## Re3Se4Cl in P-1, sheet, 2 layers
HSE06@PBE results
electron affinity (EA): 4.90 eV

## aluminium niobate(010) in Cmmm, 6.5 Å film
HSE06@PBE results
electron affinity (EA): 3.36 eV

## ordered Hf0.5Zr0.5O2(010) in Pc, 5.2 Å film
HSE results
remark: doubtful: the cells may differ in a second way, such as a distortion that only some of them made, so their differences needn't come from the stated change
electron affinity (EA): 2.89 eV

## C in Fd-3m, (111) surface, 14.4 Å film, hydrogen-capped
GGA-PBE results
electron affinity (EA): 0.87 eV

## CdBrI in P3m1, sheet, 2 layers
HSE06@PBE results
remark: doubtful
electron affinity (EA): 4.00 eV

## In2O6W(001) in P42/mnm, 4.8 Å film
WC results
electron affinity (EA): 4.26 eV

## zinc-blende SiGe in F-43m, (110) surface, 5.9 Å film, hydrogen-capped
GGA-PBEsol results
electron affinity (EA): 3.24 eV

## SnGeN2 in Ima2, (010) surface, 7.8 Å film
PBE0@PBE results
electron affinity (EA): 2.75 eV

## Bi3Sb3Se4Te5, 2D sheet
GGA-PBE results
remark: doubtful
electron affinity (EA): 4.39 eV

## ordered ZnS0.8Se0.2(11-20) in R3m, 5.7 Å film
GGA-PBEsol results
electron affinity (EA): 3.51 eV

## MoPtS3Se in Pm, 2D sheet, 2 layers
r²SCAN+rVV10 results
remark: doubtful
electron affinity (EA): 5.59 eV

## BiSbSe2Te in C2/m, 2D sheet, 2 layers
vdW-DF-cx results
electron affinity (EA): 4.83 eV

## O3-NaCoO2 in R-3m, (11-20) surface, 10.1 Å film
r²SCAN+rVV10 results
electron affinity (EA): 3.16 eV

## ordered WSe1.5S0.5 in Cm, 2D sheet, 2 layers
HSE06@PBE results
remark: doubtful
electron affinity (EA): 3.76 eV

## InSbSeTe2 in R3m, sheet, 1 layer
PBEsol+D3(BJ) results
remark: doubtful
electron affinity (EA): 5.16 eV

## Ga2NP(11-20) in P3m1, 7.1 Å film
GGA-PBE results
electron affinity (EA): 4.31 eV

## CdMg2O3(100) in C2/m, 19.8 Å film
r²SCAN results
electron affinity (EA): 2.54 eV

## germania, (001)-oriented slab, about 11 Å thick, with Se for the outermost O
GGA-PBEsol results
electron affinity (EA): 4.75 eV

## zinc-blende indium(III) antimonide(110) in F-43m, 11.6 Å film
DFT-LDA results
electron affinity (EA): 4.10 eV
observed: electron affinity 4.59 eV (single crystal, (110) face, photoelectric threshold minus gap)

## zinc-blende gallium(III) phosphide(110) in F-43m, 9.6 Å film
PBEsol+D3(BJ) results
electron affinity (EA): 4.48 eV
observed: electron affinity 3.74 eV ((110) face, photoemission ionisation energy less the band gap)

## CdPbSn2Cl8, sheet
HSE06@PBE results
electron affinity (EA): 3.84 eV

## boron nitride, carbon substituting for nitrogen in a sheet, 1 in 16
vdW-DF-C09 results
electron affinity (EA): 5.16 eV

## ordered Mg0.5Zn0.5O(010) in C2/m, 7.5 Å film
r²SCAN results
electron affinity (EA): 3.56 eV

## CaGa2As2 in R-3m, (11-20) surface, 8.1 Å film
GGA-PBEsol results
electron affinity (EA): 3.52 eV